r2SCAN run on ZnP₂ (space group Pna2₁) finished: refractive indices for light polarised (along a) = 2.911, refractive indices for light polarised (along b) = 3.008, refractive indices for light polarised (along c) = 3.048 [measured: ZnP2 (P41212): refractive index = 3.28 (single crystal, at 632.8 nm, in the basal plane, 293 K), refractive index = 3.115 (single crystal, at 632.8 nm, along c, 293 K)]
r2SCAN run on GaS (space group P6̄m2) finished: refractive indices for light polarised (across c) = 2.531, refractive indices for light polarised (along c) = 2.214 [measured: GaS (P63/mmc): refractive index = 2.715 (at 633 nm); GaS (beta, hexagonal layered, P63/mmc): refractive index = 2.65 (single crystal, at 1000 nm, in the basal plane, 300 K, optical transmission and reflection)]
r2SCAN and r2SCAN+rVV10 run on InPSe₃S (space group P1) finished: refractive indices for light polarised (at θ = 65° from z and φ = −86° from x) = 2.455, refractive indices for light polarised (at θ = 87° from z and φ = −177° from x) = 2.505, refractive indices for light polarised (at θ = 25° from z and φ = 87° from x) = 2.578
r2SCAN run on ZnInAlTe₃Se (space group P1) finished: refractive indices for light polarised (at θ = 57° from z and φ = −131° from x) = 2.722, refractive indices for light polarised (at θ = 33° from z and φ = 44° from x) = 2.786, refractive indices for light polarised (at θ = 88° from z and φ = 137° from x) = 2.849
r2SCAN run on Sr2Zn2O2TeS (space group P3m1) finished: refractive indices for light polarised (across c) = 2.316, refractive indices for light polarised (along c) = 2.057
r2SCAN and r2SCAN+rVV10 run on C₅H₁₁KO₈S (space group P2₁) finished: refractive indices for light polarised (along b) = 1.571, refractive indices for light polarised (at θ = 66° from z and φ = 0° from x) = 1.591, refractive indices for light polarised (at θ = 24° from z and φ = 180° from x) = 1.599
r2SCAN run on BaYSi₄N₇ (space group P6₃mc) finished: refractive indices for light polarised (across c) = 2.210, refractive indices for light polarised (along c) = 2.209
r2SCAN and r2SCAN+rVV10 run on MgGa₂Te₄ (space group I4̄) finished: refractive indices for light polarised (across c) = 2.757, refractive indices for light polarised (along c) = 2.829
r2SCAN run on W3Te2Se4 (space group P-6m2) finished: refractive indices for light polarised (across c) = 3.951, refractive indices for light polarised (along c) = 2.450
r2SCAN run on batisite (Na₂BaTi₂Si₄O₁₄) (space group Ima2) finished: refractive indices for light polarised (along a) = 1.745, refractive indices for light polarised (along b) = 1.753, refractive indices for light polarised (along c) = 1.779 [measured: refractive index = 1.727 (batisite, at 589 nm, least principal value), refractive index = 1.732 (batisite, at 589 nm, middle principal value)]
r2SCAN run on AlAs₃O₉ (space group Cc) finished: refractive indices for light polarised (at θ = 25° from z and φ = 0° from x) = 1.714, refractive indices for light polarised (along b) = 1.726, refractive indices for light polarised (at θ = 65° from z and φ = 180° from x) = 1.733
r2SCAN and r2SCAN+rVV10 run on ZnInGaTe2Se2 (space group P1) finished: refractive indices for light polarised (at θ = 82° from z and φ = 4° from x) = 2.757, refractive indices for light polarised (at θ = 55° from z and φ = 100° from x) = 2.766, refractive indices for light polarised (at θ = 36° from z and φ = −97° from x) = 2.857